Simulation summary

HSE12 gives the (11-20) surface of PtNiF2 [R-3m] (8.4 Å film) (remark: doubtful: this k-mesh is coarse for a metal) a work function of 4.15 eV.

DFT (LDA) gives a substitutional cesium impurity at the rubidium site in ordered Rb0.8K0.2F [I4/m, #87] (1 in 12) (remark: doubtful: it includes the strain energy of another functional's geometry) a substitution energy of 0.10 eV.

DFT-PBEsol predicts that Al3In4As7 [Imm2, #44] has a computed widest gap near the Fermi level of 0.259 eV and a computed gap between filled and empty levels of 0.259 eV.

HISS gives Ga substituting for Al (next to 12 Ti) in Ti8Al3 [C2/m] (1 in 9) a density of states within about 0.4 eV of the Fermi level of 0.564 states/eV per atom.

PET-OMat-S (machine-learned potential) gives the (11-20) surface plane of Ga2Pt2ScSr [P-3m1, #164] (8.8 Å film) a surface energy of 1.04 J/m².

DFT-PBEsol predicts that AlAgNiTi3 [I4/mmm, #139] has a computed band gap of 0.00 eV.

DFT-r2SCAN gives a substitutional scandium impurity at the calcium site (site 2 of 2) in Ca3As2P [P-62m, #189] (1 in 18) a lattice constant a of 7.711 Å, a lattice constant c of 5.858 Å, a mean distance from the doped site to its 6 nearest neighbours of 2.819 Å and a change in volume per atom of -1.608 %.

DFT-HSE06 gives hexagonal NiSrO3 [P6_3/mmc, #194] a computed band gap of 3.04 eV.

DFT-PBEsol gives the (001) surface plane of NiInO3 [Pnma, #62] (7.6 Å film) a net magnetic moment of 0.08 μB per atom.

mBJ predicts that a substitutional tungsten impurity at the tantalum site in TaAlBa2O6 [Fm-3m, #225] (1 in 4) has a net spin moment of the cell of 1 μB and a largest spin moment on one atom of 0.862 μB.

HISS predicts that a neutral N interstitial in Ba6Sr2Pd [Fm-3m] (36-atom cell) (remark: doubtful) has a net spin moment of the cell of 3 μB.

HISS gives the (11-20) surface of PbSnPo2 [R-3m] (4.6 Å film) a computed smallest direct gap of 1.132 eV.

SOGGA predicts that the (110) surface of NbIr5Ga4 [P4/mmm] (8.3 Å film) has a work function of 4.88 eV.

DFT-PBEsol gives Li2AgI3 [Cmc21] a shear modulus (Hill average) of 4.97 GPa, a Young's modulus (Hill average) of 13.73 GPa, a highest zone-centre vibration of the computed cell of 304.1 cm⁻¹, an energy of mixing from AgI and LiI in the P63mc structure of 1.240 meV/atom, a Poisson's ratio (Hill average) of 0.381 and a longitudinal speed of sound in a polycrystal of 2.450 km/s.

r2SCAN+D3(BJ) gives a substitutional bismuth impurity at the selenium site (site 4 of 4) in ordered In0.5Ga0.5Se [P3m1, #156] (1 in 16) a substitution energy of 2.28 eV.

DFT-r2SCAN predicts that a substitutional indium impurity at the ruthenium site in CsCl-type RuSi (1 in 16) (remark: doubtful: two programs disagree under PBEsol) has a substitution energy of 5.54 eV.

DFT-r2SCAN predicts that a substitutional titanium impurity at the hafnium site (16-fold site) in Cr3Hf [C2/m, #12] (1 in 9) has a lattice constant a of 8.617 Å, a lattice constant b of 4.974 Å, a lattice constant c of 8.323 Å, a mean distance from the doped site to its 16 nearest neighbours of 2.931 Å and a change in volume per atom of -0.809 %.

r2SCAN+SOC predicts that the (101) surface plane of Al2Cu4Y [I4/mmm, #139] (7.9 Å film) (remark: doubtful: it includes the strain energy of another functional's geometry) has a surface energy of 1.60 J/m².

HISS+SOC predicts that a film, in (100) orientation, of TlHBr2 (about 7 Å thick (on the ordered crystal's own axes)) has a computed smallest direct gap of 3.575 eV.

DFT-r2SCAN gives a substitutional arsenic impurity at the antimony site in A15 V3Sb (1 in 8) a density of states within about 0.4 eV of the Fermi level of 0.696 states/eV per atom.

rMS-RPBEl gives the (110) surface plane of AlIn2As3 [C222_1, #20] (5.6 Å film) (remark: doubtful: the cells may differ in a second way, such as a distortion that only some of them made, so their differences needn't come from the stated change) an ionization potential of 4.34 eV.

r2SCAN+rVV10 predicts that AlSr2BaO [P4/mmm, #123] (remark: doubtful: the cell and its end members may not have kept one structure) has an energy of mixing from Ba3AlO and Sr3AlO in the Pm-3m structure of 16.70 meV/atom.

DFT-r2SCAN predicts that CdK4P2 [R-3m, #166] has a density of 2.175 g/cm³, a mean distance to the nearest neighbour of 2.915 Å, a lattice constant a of 5.682 Å, a lattice constant c of 27.10 Å and a mean distance from K to its 9 nearest neighbours of 3.609 Å. In the lab, it shows a = 5.681 Å (single crystal, single-crystal X-ray diffraction).

DFT-HSE06 gives a neutral S-on-Pb antisite (site 1 of 2) in PbSnSSe [Cm] (36-atom cell) a computed widest gap near the Fermi level of 0.611 eV and a computed gap between filled and empty levels of 0.611 eV.

r2SCAN+D3(BJ)-ATM predicts that the (010) surface plane of InLa2Ge [Amm2, #38] (9.2 Å film) has a surface energy of 1.21 J/m².

DFT-r2SCAN gives the (110) surface plane of InAuPdY [F-43m, #216] (7.2 Å film) a mean distance to the nearest neighbour of 2.863 Å, a distance between the film's outermost nuclei of 5.052 Å and a shortest distance between two atoms of 2.782 Å.

DFT (LDA) predicts that Y4CSeS2 [P2/m, #10] has a density of states within about 0.4 eV of the Fermi level of 0.289 states/eV per atom.

DFT (LDA) gives a film, in (100) orientation, of Al7Mg2Ca3 (about 14 Å thick (on the ordered crystal's own axes), with Sn for the outermost Al) (remark: doubtful: a label or description may not fit the structure that was computed) a density of states within about 0.2 eV of the Fermi level of 0.421 states/eV per atom.

DFT-PBEsol gives the (11-20) surface plane of Sc2SiS [R-3m, #166] (7.4 Å film) a surface energy of 1.47 J/m².

DFT-PBEsol gives double perovskite CoFeLa2O6 [R-3, #148] a volume of 11.2 Å³ per atom.

DFT-r2SCAN gives InPt2MgBa [I-4m2, #119] a density of states within about 0.4 eV of the Fermi level of 0.456 states/eV per atom.

DFT-HSE06 predicts that the (010) surface plane of Al2In3As4Sb [Imm2, #44] (6.4 Å film) has a mean distance to the nearest neighbour of 2.569 Å, a distance between the film's outermost nuclei of 4.931 Å and a shortest distance between two atoms of 2.448 Å.